Calculated properties

PW91 run on thallium pyrovanadate (space group P-3m1, No. 164), uniaxial strain ∥ [1-100]: +2%, transverse dimensions constant finished: computed smallest valence-to-conduction band gap at the same k-point = 2.679 eV
SCAN run on HfO6Pb2Ti (space group Pmm2, No. 25) finished: computed smallest valence-to-conduction band gap at the same k-point = 2.762 eV
r²SCAN+D4 run on Ca2IN (space group R-3m, No. 166), [11-20] axis strained uniaxially by -2% finished: computed smallest valence-to-conduction band gap at the same k-point = 2.739 eV
HSE06@PBE run on fluorite CdF2 (space group Fm-3m), -1.5% uniaxial strain along [110] finished: computed smallest valence-to-conduction band gap at the same k-point = 5.592 eV; vs experiment: unstrained CdF2 (Fm-3m): smallest direct gap 8.4 eV
DFT-r2SCAN run on Hf3N8Si3 (space group C2, No. 5) finished: computed smallest valence-to-conduction band gap at the same k-point = 2.254 eV
DFT-PBE run on AgF2Na (space group R-3m, No. 166) finished: computed smallest valence-to-conduction band gap at the same k-point = 1.724 eV
HSE06@PBE run on ordered Ge0.5Si0.5O2 (space group P2, No. 3), in the SnSiO4 lattice finished: computed smallest valence-to-conduction band gap at the same k-point = 5.617 eV
DFT-PBEsol run on yttrium monoaluminate (space group Pnma, No. 62), [001] axis strained uniaxially by +1% finished: computed smallest valence-to-conduction band gap at the same k-point = 5.597 eV
DFT-HSE06 run on tetragonal PbTiO3 (space group P4mm), -1.6% uniaxial strain along [001] finished: computed smallest valence-to-conduction band gap at the same k-point = 3.940 eV
HSE06@PBE run on 4H-carborundum, -1.2% biaxial strain parallel to (0001) finished: computed smallest valence-to-conduction band gap at the same k-point = 4.366 eV; vs experiment: unstrained SiC (3C, F-43m): smallest direct gap 6.0 eV (298 K)
DFT-HSE06 run on MgGeSSe (space group R3m) finished: computed smallest valence-to-conduction band gap at the same k-point = 1.705 eV
DFT-PBEsol run on GeMg4O12Si2Sn (space group P1, No. 1), -1% biaxial strain parallel to (100) finished: computed smallest valence-to-conduction band gap at the same k-point = 2.958 eV
PBE0@PBE run on strontium lanthanum gallate (space group I4mm, No. 107), uniaxial strain ∥ [110]: +2%, transverse dimensions constant finished: computed smallest valence-to-conduction band gap at the same k-point = 6.188 eV
HSE06@PBE run on Al2GaInN4 (space group P-6m2, No. 187), 6 GPa finished: computed smallest valence-to-conduction band gap at the same k-point = 3.135 eV
HSEsol run on titanium(IV) selenide, atomically thin sheet finished: computed smallest valence-to-conduction band gap at the same k-point = 1.579 eV
WC run on cubic caesium lead bromide (space group Pm-3m, No. 221) finished: computed smallest valence-to-conduction band gap at the same k-point = 1.446 eV